1. LaGaN2 (Pna21): a learned potential, harmonic, on a structure that the potential relaxed and DFT didn't MLIP-predicted lowest ω_opt(Γ) (< 0 if imaginary) 59 cm^-1, ω_max(Γ) (MLIP, no LO-TO splitting) 683 cm^-1, lowest phonon frequency at cell-doubling wavevectors from a machine-learning potential (negative if imaginary) 25 cm^-1, wavenumber of the largest imaginary mode from a machine-learned force field (written as negative, 0 if absent) 0 cm^-1, highest phonon wavenumber calculated with a machine-learning force field 689 cm^-1, first moment of the normalised phonon DOS from a machine-learned potential 321 cm^-1
2. Sr4Ga11Ge12 (Pm-3n), element: Sr: a learned potential, harmonic, on a structure that the potential relaxed and DFT didn't MLIP-predicted lowest ω_opt(Γ) (< 0 if imaginary) 21 cm^-1, ω_max(Γ) (MLIP, no LO-TO splitting) 253 cm^-1, lowest phonon frequency at cell-doubling wavevectors from a machine-learning potential (negative if imaginary) 8 cm^-1, wavenumber of the largest imaginary mode from a machine-learned force field (written as negative, 0 if absent) 0 cm^-1, highest phonon wavenumber calculated with a machine-learning force field 254 cm^-1, first moment of the normalised phonon DOS from a machine-learned potential 137 cm^-1
3. BSF7 (I23): a learned potential, harmonic, on a structure that the potential relaxed and DFT didn't MLIP-predicted lowest ω_opt(Γ) (< 0 if imaginary) 37 cm^-1, ω_max(Γ) (MLIP, no LO-TO splitting) 1205 cm^-1, lowest phonon frequency at cell-doubling wavevectors from a machine-learning potential (negative if imaginary) -7 cm^-1, highest phonon wavenumber calculated with a machine-learning force field 1229 cm^-1
4. CuNOF4 (Cc): a learned potential, harmonic, on a structure that the potential relaxed and DFT didn't MLIP-predicted lowest ω_opt(Γ) (< 0 if imaginary) 55 cm^-1, ω_max(Γ) (MLIP, no LO-TO splitting) 2358 cm^-1, lowest phonon frequency at cell-doubling wavevectors from a machine-learning potential (negative if imaginary) 29 cm^-1, wavenumber of the largest imaginary mode from a machine-learned force field (written as negative, 0 if absent) 0 cm^-1, highest phonon wavenumber calculated with a machine-learning force field 2364 cm^-1, first moment of the normalised phonon DOS from a machine-learned potential 374 cm^-1
5. Ca2Nb2O7 (Cc): a learned potential, harmonic, on a structure that the potential relaxed and DFT didn't MLIP-predicted lowest ω_opt(Γ) (< 0 if imaginary) 70 cm^-1, ω_max(Γ) (MLIP, no LO-TO splitting) 936 cm^-1, lowest phonon frequency at cell-doubling wavevectors from a machine-learning potential (negative if imaginary) -23 cm^-1, wavenumber of the largest imaginary mode from a machine-learned force field (written as negative, 0 if absent) -23 cm^-1, highest phonon wavenumber calculated with a machine-learning force field 950 cm^-1
6. Cs4Pt (P21/m): a learned potential, harmonic, on a structure that the potential relaxed and DFT didn't MLIP-predicted lowest ω_opt(Γ) (< 0 if imaginary) 12 cm^-1, ω_max(Γ) (MLIP, no LO-TO splitting) 190 cm^-1, lowest phonon frequency at cell-doubling wavevectors from a machine-learning potential (negative if imaginary) 5 cm^-1, wavenumber of the largest imaginary mode from a machine-learned force field (written as negative, 0 if absent) 0 cm^-1, highest phonon wavenumber calculated with a machine-learning force field 190 cm^-1, first moment of the normalised phonon DOS from a machine-learned potential 45 cm^-1
7. GaTiVO6 (P42nm): a learned potential, harmonic, on a structure that the potential relaxed and DFT didn't MLIP-predicted lowest ω_opt(Γ) (< 0 if imaginary) -191 cm^-1, ω_max(Γ) (MLIP, no LO-TO splitting) 848 cm^-1, lowest phonon frequency at cell-doubling wavevectors from a machine-learning potential (negative if imaginary) -211 cm^-1, wavenumber of the largest imaginary mode from a machine-learned force field (written as negative, 0 if absent) -211 cm^-1, highest phonon wavenumber calculated with a machine-learning force field 852 cm^-1
8. CrNbO4 (I41md): a learned potential, harmonic, on a structure that the potential relaxed and DFT didn't MLIP-predicted lowest ω_opt(Γ) (< 0 if imaginary) 104 cm^-1, ω_max(Γ) (MLIP, no LO-TO splitting) 847 cm^-1, lowest phonon frequency at cell-doubling wavevectors from a machine-learning potential (negative if imaginary) 53 cm^-1, wavenumber of the largest imaginary mode from a machine-learned force field (written as negative, 0 if absent) 0 cm^-1, highest phonon wavenumber calculated with a machine-learning force field 847 cm^-1, first moment of the normalised phonon DOS from a machine-learned potential 400 cm^-1
9. Sc2Mo3GeB2 (I-42m), element: Ge: a learned potential, harmonic, on a structure that the potential relaxed and DFT didn't MLIP-predicted lowest ω_opt(Γ) (< 0 if imaginary) 141 cm^-1, ω_max(Γ) (MLIP, no LO-TO splitting) 578 cm^-1, lowest phonon frequency at cell-doubling wavevectors from a machine-learning potential (negative if imaginary) 100 cm^-1, wavenumber of the largest imaginary mode from a machine-learned force field (written as negative, 0 if absent) 0 cm^-1, highest phonon wavenumber calculated with a machine-learning force field 578 cm^-1, first moment of the normalised phonon DOS from a machine-learned potential 299 cm^-1
10. NiAl8Ge (Pmmm): a learned potential, harmonic, on a structure that the potential relaxed and DFT didn't MLIP-predicted lowest ω_opt(Γ) (< 0 if imaginary) 7 cm^-1, ω_max(Γ) (MLIP, no LO-TO splitting) 310 cm^-1, lowest phonon frequency at cell-doubling wavevectors from a machine-learning potential (negative if imaginary) 7 cm^-1, wavenumber of the largest imaginary mode from a machine-learned force field (written as negative, 0 if absent) 0 cm^-1, highest phonon wavenumber calculated with a machine-learning force field 354 cm^-1, first moment of the normalised phonon DOS from a machine-learned potential 203 cm^-1
11. BiGaO3 (Cm): a learned potential, harmonic, on a structure that the potential relaxed and DFT didn't MLIP-predicted lowest ω_opt(Γ) (< 0 if imaginary) 109 cm^-1, ω_max(Γ) (MLIP, no LO-TO splitting) 665 cm^-1, lowest phonon frequency at cell-doubling wavevectors from a machine-learning potential (negative if imaginary) -23 cm^-1, wavenumber of the largest imaginary mode from a machine-learned force field (written as negative, 0 if absent) -23 cm^-1, highest phonon wavenumber calculated with a machine-learning force field 744 cm^-1
12. BaInO (P4/nmm): a learned potential, harmonic, on a structure that the potential relaxed and DFT didn't MLIP-predicted lowest ω_opt(Γ) (< 0 if imaginary) 31 cm^-1, ω_max(Γ) (MLIP, no LO-TO splitting) 379 cm^-1, lowest phonon frequency at cell-doubling wavevectors from a machine-learning potential (negative if imaginary) -4 cm^-1, highest phonon wavenumber calculated with a machine-learning force field 405 cm^-1
13. Nb3V5O20 (P4): a learned potential, harmonic, on a structure that the potential relaxed and DFT didn't MLIP-predicted lowest ω_opt(Γ) (< 0 if imaginary) -162 cm^-1, ω_max(Γ) (MLIP, no LO-TO splitting) 1031 cm^-1, lowest phonon frequency at cell-doubling wavevectors from a machine-learning potential (negative if imaginary) -162 cm^-1, wavenumber of the largest imaginary mode from a machine-learned force field (written as negative, 0 if absent) -162 cm^-1, highest phonon wavenumber calculated with a machine-learning force field 1041 cm^-1
14. Ca2TiO4 (Pnma): a learned potential, harmonic, on a structure that the potential relaxed and DFT didn't MLIP-predicted lowest ω_opt(Γ) (< 0 if imaginary) 72 cm^-1, ω_max(Γ) (MLIP, no LO-TO splitting) 783 cm^-1, lowest phonon frequency at cell-doubling wavevectors from a machine-learning potential (negative if imaginary) 52 cm^-1, wavenumber of the largest imaginary mode from a machine-learned force field (written as negative, 0 if absent) 0 cm^-1, highest phonon wavenumber calculated with a machine-learning force field 874 cm^-1, first moment of the normalised phonon DOS from a machine-learned potential 360 cm^-1
15. SnSbSeSF (C2/m): a learned potential, harmonic, on a structure that the potential relaxed and DFT didn't MLIP-predicted lowest ω_opt(Γ) (< 0 if imaginary) 11 cm^-1, ω_max(Γ) (MLIP, no LO-TO splitting) 373 cm^-1, lowest phonon frequency at cell-doubling wavevectors from a machine-learning potential (negative if imaginary) -12 cm^-1, wavenumber of the largest imaginary mode from a machine-learned force field (written as negative, 0 if absent) -12 cm^-1, highest phonon wavenumber calculated with a machine-learning force field 397 cm^-1
16. TmZr2Te3 (P-62m), element: Te: a learned potential, harmonic, on a structure that the potential relaxed and DFT didn't MLIP-predicted lowest ω_opt(Γ) (< 0 if imaginary) 77 cm^-1, ω_max(Γ) (MLIP, no LO-TO splitting) 204 cm^-1, lowest phonon frequency at cell-doubling wavevectors from a machine-learning potential (negative if imaginary) 55 cm^-1, wavenumber of the largest imaginary mode from a machine-learned force field (written as negative, 0 if absent) 0 cm^-1, highest phonon wavenumber calculated with a machine-learning force field 206 cm^-1, first moment of the normalised phonon DOS from a machine-learned potential 137 cm^-1
17. Sr2Nb2O7 (Imma): a learned potential, harmonic, on a structure that the potential relaxed and DFT didn't MLIP-predicted lowest ω_opt(Γ) (< 0 if imaginary) -134 cm^-1, ω_max(Γ) (MLIP, no LO-TO splitting) 876 cm^-1, lowest phonon frequency at cell-doubling wavevectors from a machine-learning potential (negative if imaginary) -117 cm^-1, wavenumber of the largest imaginary mode from a machine-learned force field (written as negative, 0 if absent) -134 cm^-1, highest phonon wavenumber calculated with a machine-learning force field 894 cm^-1; vs lab value: Sr2Nb2O7 (Cmc21): highest zone-centre phonon = 864.9 cm⁻¹ (300 K, Raman scattering)
18. Y3Zr9Pt9Au3Sb16 (R3): a learned potential, harmonic, on a structure that the potential relaxed and DFT didn't MLIP-predicted lowest ω_opt(Γ) (< 0 if imaginary) 60 cm^-1, ω_max(Γ) (MLIP, no LO-TO splitting) 219 cm^-1, lowest phonon frequency at cell-doubling wavevectors from a machine-learning potential (negative if imaginary) 37 cm^-1, wavenumber of the largest imaginary mode from a machine-learned force field (written as negative, 0 if absent) 0 cm^-1, highest phonon wavenumber calculated with a machine-learning force field 220 cm^-1, first moment of the normalised phonon DOS from a machine-learned potential 134 cm^-1
19. Na2MgMnF6 (P21/c): a learned potential, harmonic, on a structure that the potential relaxed and DFT didn't MLIP-predicted lowest ω_opt(Γ) (< 0 if imaginary) 30 cm^-1, ω_max(Γ) (MLIP, no LO-TO splitting) 497 cm^-1, lowest phonon frequency at cell-doubling wavevectors from a machine-learning potential (negative if imaginary) 56 cm^-1, wavenumber of the largest imaginary mode from a machine-learned force field (written as negative, 0 if absent) 0 cm^-1, highest phonon wavenumber calculated with a machine-learning force field 544 cm^-1, first moment of the normalised phonon DOS from a machine-learned potential 257 cm^-1
20. ordered Na0.25Li1.75BeF4 (P2/m), element: Li: a learned potential, harmonic, on a structure that the potential relaxed and DFT didn't MLIP-predicted lowest ω_opt(Γ) (< 0 if imaginary) 78 cm^-1, ω_max(Γ) (MLIP, no LO-TO splitting) 944 cm^-1, lowest phonon frequency at cell-doubling wavevectors from a machine-learning potential (negative if imaginary) 56 cm^-1, wavenumber of the largest imaginary mode from a machine-learned force field (written as negative, 0 if absent) 0 cm^-1, highest phonon wavenumber calculated with a machine-learning force field 985 cm^-1, first moment of the normalised phonon DOS from a machine-learned potential 381 cm^-1
21. Na3C6S (Pmmn): a learned potential, harmonic, on a structure that the potential relaxed and DFT didn't MLIP-predicted lowest ω_opt(Γ) (< 0 if imaginary) 15 cm^-1, ω_max(Γ) (MLIP, no LO-TO splitting) 1489 cm^-1, lowest phonon frequency at cell-doubling wavevectors from a machine-learning potential (negative if imaginary) -48 cm^-1, wavenumber of the largest imaginary mode from a machine-learned force field (written as negative, 0 if absent) -48 cm^-1, highest phonon wavenumber calculated with a machine-learning force field 1495 cm^-1
22. Ba2LaAu2Zn (P4/mmm): a learned potential, harmonic, on a structure that the potential relaxed and DFT didn't MLIP-predicted lowest ω_opt(Γ) (< 0 if imaginary) 37 cm^-1, ω_max(Γ) (MLIP, no LO-TO splitting) 115 cm^-1, lowest phonon frequency at cell-doubling wavevectors from a machine-learning potential (negative if imaginary) 19 cm^-1, wavenumber of the largest imaginary mode from a machine-learned force field (written as negative, 0 if absent) 0 cm^-1, highest phonon wavenumber calculated with a machine-learning force field 126 cm^-1, first moment of the normalised phonon DOS from a machine-learned potential 71 cm^-1
23. FeNbO4 (P21/c): a learned potential, harmonic, on a structure that the potential relaxed and DFT didn't MLIP-predicted lowest ω_opt(Γ) (< 0 if imaginary) -79 cm^-1, ω_max(Γ) (MLIP, no LO-TO splitting) 855 cm^-1, lowest phonon frequency at cell-doubling wavevectors from a machine-learning potential (negative if imaginary) -64 cm^-1, wavenumber of the largest imaginary mode from a machine-learned force field (written as negative, 0 if absent) -79 cm^-1, highest phonon wavenumber calculated with a machine-learning force field 857 cm^-1; vs lab value: FeNbO4 (monoclinic, P2/c): highest zone-centre phonon = 818 cm⁻¹ (Ag, highest Raman-active mode, Raman spectroscopy)
24. AgHgBeInTe4 (I-4): a learned potential, harmonic, on a structure that the potential relaxed and DFT didn't MLIP-predicted lowest ω_opt(Γ) (< 0 if imaginary) 36 cm^-1, ω_max(Γ) (MLIP, no LO-TO splitting) 455 cm^-1, lowest phonon frequency at cell-doubling wavevectors from a machine-learning potential (negative if imaginary) 24 cm^-1, wavenumber of the largest imaginary mode from a machine-learned force field (written as negative, 0 if absent) 0 cm^-1, highest phonon wavenumber calculated with a machine-learning force field 461 cm^-1, first moment of the normalised phonon DOS from a machine-learned potential 143 cm^-1
25. Pr3HfAs2F7 (P63/mmc): a learned potential, harmonic, on a structure that the potential relaxed and DFT didn't MLIP-predicted lowest ω_opt(Γ) (< 0 if imaginary) 25 cm^-1, ω_max(Γ) (MLIP, no LO-TO splitting) 473 cm^-1, lowest phonon frequency at cell-doubling wavevectors from a machine-learning potential (negative if imaginary) -29 cm^-1, wavenumber of the largest imaginary mode from a machine-learned force field (written as negative, 0 if absent) -29 cm^-1, highest phonon wavenumber calculated with a machine-learning force field 481 cm^-1
26. Sr4Ga10Sn13 (I-43m), element: Sr: a learned potential, harmonic, on a structure that the potential relaxed and DFT didn't MLIP-predicted lowest ω_opt(Γ) (< 0 if imaginary) 25 cm^-1, ω_max(Γ) (MLIP, no LO-TO splitting) 226 cm^-1, lowest phonon frequency at cell-doubling wavevectors from a machine-learning potential (negative if imaginary) 11 cm^-1, wavenumber of the largest imaginary mode from a machine-learned force field (written as negative, 0 if absent) 0 cm^-1, highest phonon wavenumber calculated with a machine-learning force field 226 cm^-1, first moment of the normalised phonon DOS from a machine-learned potential 116 cm^-1
27. CdBeAuInTe4 (I-4): a learned potential, harmonic, on a structure that the potential relaxed and DFT didn't MLIP-predicted lowest ω_opt(Γ) (< 0 if imaginary) 34 cm^-1, ω_max(Γ) (MLIP, no LO-TO splitting) 458 cm^-1, lowest phonon frequency at cell-doubling wavevectors from a machine-learning potential (negative if imaginary) 25 cm^-1, highest phonon wavenumber calculated with a machine-learning force field 469 cm^-1, first moment of the normalised phonon DOS from a machine-learned potential 147 cm^-1, first phononic band gap edge ratio from a machine-learned interatomic potential (upper/lower, 1 when there is no gap) 1.08
28. ScGa3O6 (Pna21): a learned potential, harmonic, on a structure that the potential relaxed and DFT didn't MLIP-predicted lowest ω_opt(Γ) (< 0 if imaginary) 99 cm^-1, ω_max(Γ) (MLIP, no LO-TO splitting) 806 cm^-1, lowest phonon frequency at cell-doubling wavevectors from a machine-learning potential (negative if imaginary) 63 cm^-1, wavenumber of the largest imaginary mode from a machine-learned force field (written as negative, 0 if absent) 0 cm^-1, highest phonon wavenumber calculated with a machine-learning force field 813 cm^-1, first moment of the normalised phonon DOS from a machine-learned potential 395 cm^-1
29. NbNOF6 (P-1): a learned potential, harmonic, on a structure that the potential relaxed and DFT didn't MLIP-predicted lowest ω_opt(Γ) (< 0 if imaginary) 44 cm^-1, ω_max(Γ) (MLIP, no LO-TO splitting) 2396 cm^-1, lowest phonon frequency at cell-doubling wavevectors from a machine-learning potential (negative if imaginary) 33 cm^-1, wavenumber of the largest imaginary mode from a machine-learned force field (written as negative, 0 if absent) 0 cm^-1, highest phonon wavenumber calculated with a machine-learning force field 2399 cm^-1, first moment of the normalised phonon DOS from a machine-learned potential 346 cm^-1
30. orthorhombic perovskite LaYO3: a learned potential, harmonic, on a structure that the potential relaxed and DFT didn't MLIP-predicted lowest ω_opt(Γ) (< 0 if imaginary) 73 cm^-1, ω_max(Γ) (MLIP, no LO-TO splitting) 621 cm^-1, lowest phonon frequency at cell-doubling wavevectors from a machine-learning potential (negative if imaginary) -6 cm^-1, highest phonon wavenumber calculated with a machine-learning force field 621 cm^-1
31. Ca2AlGeO6 (Fm-3m): a learned potential, harmonic, on a structure that the potential relaxed and DFT didn't MLIP-predicted lowest ω_opt(Γ) (< 0 if imaginary) -89 cm^-1, ω_max(Γ) (MLIP, no LO-TO splitting) 864 cm^-1, lowest phonon frequency at cell-doubling wavevectors from a machine-learning potential (negative if imaginary) -76 cm^-1, wavenumber of the largest imaginary mode from a machine-learned force field (written as negative, 0 if absent) -89 cm^-1, highest phonon wavenumber calculated with a machine-learning force field 864 cm^-1
32. KPN2 (I-42d): a learned potential, harmonic, on a structure that the potential relaxed and DFT didn't MLIP-predicted lowest ω_opt(Γ) (< 0 if imaginary) 108 cm^-1, ω_max(Γ) (MLIP, no LO-TO splitting) 1220 cm^-1, lowest phonon frequency at cell-doubling wavevectors from a machine-learning potential (negative if imaginary) 55 cm^-1, wavenumber of the largest imaginary mode from a machine-learned force field (written as negative, 0 if absent) 0 cm^-1, highest phonon wavenumber calculated with a machine-learning force field 1271 cm^-1, first moment of the normalised phonon DOS from a machine-learned potential 491 cm^-1